r2SCAN run on CuSe (space group P42/mmc, no. 131) finished: density of states N(E) averaged over approximately EF ± 0.2 eV = 0.348 states/eV per atom, average vF = 7.412 10⁵ m/s
PET-OMat-S (machine-learned potential) run on half-Heusler YPtBi, -3% biaxial strain in the (111) plane finished: E_strain = 24.54 meV/atom, mean in-plane stress σ∥ (positive = tensile) = -5.299 GPa
HSE06@PBE run on NaCl-type SrO finished: calculated band gap Eg = 5.0 eV [experiment: band gap 5.8 eV]
PBEsol run on CuAgBr2 (space group R3m, no. 160), -2% uniaxial strain along [0001] finished: cell parameter a = 4.104 Å, lattice constant c = 20.63 Å, density = 5.482 g/cm³, mean distance to the closest neighbouring atom = 2.478 Å, minimum first-shell distance around Cu = 2.424 Å, distance from copper to the furthest atom in its first coordination sphere = 2.460 Å
PBE run on VTaSe4 (space group Cmmm), +0.75% uniaxial strain along [001] finished: magnetization M = 0.3 Bohr magnetons per atom
PBEsol run on Zn2SSe (space group P4/mmm) finished: density = 5.858 g/cm³, mean distance to the closest neighbouring atom = 2.574 Å, cell parameter a = 3.641 Å, lattice constant c = 5.171 Å, ⟨dNN⟩ (Zn site, 6-fold coordination) = 2.578 Å
PET-OMAD-S (machine-learned potential) run on InGa2As3 (space group P3m1, no. 156) finished: bulk elastic modulus = 59 GPa
Stillinger-Weber (force field) run on ZnS (space group P63mc), +1.5% uniaxial strain along [0001] finished: volume = 20 Å3/atom [experiment: unstrained ZnS (16-layer polytype, P63mc): volume 19.78 Å³/atom (diffraction)]
PBEsol run on MoC (space group F-43m, no. 216) finished: density of states N(E) averaged over approximately EF ± 0.2 eV = 0.603 states/eV per atom, average vF = 3.754 10⁵ m/s
SCAN run on PtTaRu2 (space group Fm-3m, no. 225) finished: density of states N(E) averaged over approximately EF ± 0.2 eV = 1.170 states/eV per atom, average vF = 3.077 10⁵ m/s
HSE06 run on C3Si (space group P-4m2), -1% biaxial strain in the (001) plane finished: calculated Eg (direct) = 2.881 eV
PET-OMat-S (machine-learned potential) run on Cu3Au-type PtNi3, on the lattice of PtCu3 finished: G_Hill = 68.47 GPa, modulus of elasticity (Hill average) = 177.9 GPa, C11 = 213.5 GPa, C12 = 114.7 GPa, C44 = 85.26 GPa, Poisson's ratio (Voigt–Reuss–Hill average) = 0.299
PBE run on CoSe (space group P63/mmc, no. 194), at 3 GPa finished: volume = 14 Å3/atom [experiment: CoSe (P63/mmc) at ambient pressure: volume 15.12 Å³/atom (diffraction)]
rigid-ion Morse (force field) run on ordered Sn0.5Ge0.5O2 (space group Immm, no. 71) finished: relative energy E_rel (reference: Cmmm ordering) = 11.64 meV/atom
GFN1-xTB (tight binding) run on ZrWSe2S2 (space group P3m1, no. 156) (remark: doubtful: it relaxed to a cell whose proportions differ from the given one's by over 8%) finished: C33 = 73.97 GPa, C44 = 8.75 GPa
optB88-vdW run on HfSnSe4 (space group P-3m1, no. 164) finished: volume = 27 Å3/atom
LDA+SOC run on TiTaGeSi3 (space group C222, no. 21) finished: density of states N(E) averaged over approximately EF ± 0.4 eV = 0.304 states/eV per atom
PBE run on RbRu2Ge2 (space group Fddd, no. 70), +2% biaxial strain in the (100) plane finished: E_strain = 6.075 meV/atom, mean in-plane stress σ∥ (positive = tensile) = 2.247 GPa
PBE+D3(BJ) run on ScSbS3 (space group Cm, no. 8), at 1 GPa finished: volume = 20 Å3/atom
PBE+D3(BJ) run on bayerite H3AlO3 (space group P21/c) (remark: doubtful) finished: directionally averaged hole effective mass (harmonic mean) = 1.701 m_e
HSE06@PBE run on TeF4 (space group P212121, no. 19), +1.5% shear strain between [001] and [010] finished: calculated Eg (direct) = 5.207 eV
PBE run on Au3InSn (space group P2/m, no. 10) finished: E_f = -0.1 eV/atom
PBEsol run on ordered Mg0.5Zn0.5GeO2 (space group P3m1, no. 156), on the lattice of MgCd2ZnO4 finished: mean distance to the closest neighbouring atom = 2.051 Å, ⟨dNN⟩ (Ge site, 4-fold coordination) = 2.195 Å
SevenNet-l3i5 (machine-learned potential) run on IrCo3GeSi3 (space group R3, no. 146) finished: minimum optical phonon frequency ω_min at the Γ point (imaginary modes negative) = 87.61 cm-1